Calculated properties

formula & symmetry & system & expt. & functional & average volume per atom [A^3/atom] \\
\hline
tetragonal Ag$_{2}$InGaS$_{4}$ & I$\bar{4}$2m & - & - & HSE06 hybrid DFT & 23.1 \\
NiPd7B4 & Cm & -2.4% uniaxial strain along [001] & - & r2SCAN meta-GGA & 12.3 \\
Hg3Zn4Te7 & Cm & - & - & DFT (PBEsol) & 30.5 \\
rhombohedral LiAgC$_{2}$N$_{2}$ & R$\bar{3}$m & - & - & DFT-LDA & 12.8 \\
monoclinic Ba$_{2}$Bi$_{2}$O$_{5}$ & P2$_{1}$/c & - & - & r2SCAN meta-GGA & 18.8 \\
antiperovskite Ti$_{3}$AlN & - & +3.6% strain applied along the [001] axis & - & r2SCAN meta-GGA & 14.0 \\
wurtzite zinc telluride & P6$_{3}$mc & -2% strain applied along the [11$\bar{2}$0] axis & unstrained ZnTe (P63mc): volume = 27.59 Å³/atom (diffraction) & HSE06 hybrid DFT & 28.7 \\
orthorhombic silver gallium selenide & Ama2 & - & AgGaSe2 (I-42d): volume = 24.42 Å³/atom (diffraction) & DFT (PBEsol) & 24.6 \\
trigonal CaPdPO$_{6}$ & P312 & - & - & r2SCAN+rVV10 & 11.3 \\
tetragonal LaFeSi$_{3}$ & I4mm & -3% strain applied along the [110] axis & - & DFT (PBEsol) & 16.4 \\
Cr3Si-type Nb$_{3}$Si & - & - & Nb3Si (Pm-3m): volume = 18.79 Å³/atom (diffraction) & PET-OMat-S (machine-learned potential) & 16.8 \\
rhombohedral Ca$_{2}$NiPdO$_{6}$ & R3 & - & - & r2SCAN meta-GGA & 11.9 \\